Compound & Symmetry & System & Theory & Result & measured \\
\hline
ScHfCuZn intermetallic & P4mm & - & DFT (PBEsol) & energy of formation -0.23 eV/atom & - \\
IrBiAs & P21/c & - & r2SCAN meta-GGA & density 12.44 g/cm³; energy above competing phases -25 meV/atom; cohesive energy 4.42 eV/atom & - \\
BaBi intermetallic & P4/mmm & - & r2SCAN+rVV10 & energy of formation -1.04 eV/atom & - \\
NaEuSnF6 & P3 & - & r2SCAN+rVV10 & density 5.66 g/cm³; energy above competing phases 85 meV/atom; cohesive energy 4.65 eV/atom; states at Fermi level 0.52 per eV per atom & - \\
LaOF & F-43m & wavelength: 1064 & at 1064 nm, r2SCAN carried to HSE06's gap by Miller's rule & largest phase-matched effective d at 1064 nm 0.00 pm/V; phase-matched d²/n³ at 1064 nm 0.00 pm²/V²; powder's d at 1064 nm 4.38 pm/V; largest d for like polarisations at 1064 nm 5.99 pm/V & - \\
Cu5Al & P-62m & - & r2SCAN meta-GGA & energy of formation -0.14 eV/atom & - \\
Rb2Hf3O7 & P2/m & - & r2SCAN meta-GGA & electronic permittivity 3.31 & - \\
Sc3C2Cl & P-3m1 & - & r2SCAN meta-GGA & density 3.58 g/cm³; energy above competing phases -70 meV/atom; cohesive energy 5.96 eV/atom & - \\
sodium calcium vanadium oxide (NaCaVO$_{4}$) & Cmcm & - & DFT (PBEsol) & static permittivity 13.2 & static permittivity = 9.9 (polycrystal, 94.6% dense, Hakki-Coleman resonator) \\
copper zinc gallium telluride (CuZnGaTe$_{3}$) & C222$_{1}$ & - & HSE06 hybrid DFT & computed least direct gap 1.48 eV; density 5.73 g/cm³; energy above competing phases 4 meV/atom & - \\
InSn2I4Cl & I4/mcm & - & r2SCAN meta-GGA & energy of formation -0.63 eV/atom & - \\
sodium copper sulfide (NaCu$_{2}$S$_{2}$) & R-3m & - & r2SCAN+rVV10 & least plasma energy over polarisations 0.53 eV; share of sunlight that a flat surface absorbs 58 %; plasmonic quality −ε1/ε2 at 633 nm 0.00; reflectance at 633 nm 20 % & - \\